[DFT-PBE] BReV (Cmcm): mean atomic volume = 11 Å3/atom
[DFT (r2SCAN)] LaNaSr2Te4 (P4/nmm): mean atomic volume = 36 Å3/atom
[r2SCAN+rVV10] BaCrSe3 (P2_1/c): mean atomic volume = 28 Å3/atom
[DFT (r2SCAN)] Co7Zn (Im-3m): mean atomic volume = 11 Å3/atom
[DFT (r2SCAN)] chromium oxide bromide (Pmmn): mean atomic volume = 18 Å3/atom [lab value: volume = 17.40 Å³/atom (diffraction)]
[PBE+U] bismuth iron oxide (P2_13): mean atomic volume = 14 Å3/atom [lab value: BiFeO3 (R3c): volume = 12.47 Å³/atom (295 K, diffraction)]
[rev-vdW-DF2] Br3I2Ta (Pmmn): mean atomic volume = 40 Å3/atom
[DFT (r2SCAN)] Al2Nb2Ti3W (R3m): mean atomic volume = 17 Å3/atom